formula; symmetry; case; method; result; experiment
fcc Ag; -; -; SCC-DFTB (tight binding); cell volume per atom 19 A^3/atom; volume 17.05 Å³/atom (293 K, diffraction)
rhombohedral ZnSnBi2; R3m, rhombohedral; neutral Sn vacancy (VSn), 28-atom supercell, referenced to the pure elements; PBE; defect formation energy 1.3 eV; -
orthorhombic Mg5ZnO6; Amm2, orthorhombic; Li substitutional on Mg (LiMg) (site 4 of 5), x_Li = 3.33%; r2SCAN; "cell length a 4.196 Å; lattice constant b 3.486 Å; length of lattice vector c 18.06 Å; average nearest-neighbor distance at the 5-coordinate dopant site 2.098 Å; per-atom volume change ΔV/V_0 -0.410 %"; -
cubic RuPtAl2; Fm-3m, cubic; Au substitutional on Pt (AuPt), substituted fraction x = 1/8; LDA; DOS within ~0.4 eV of E_F 0.386 states/eV per atom; -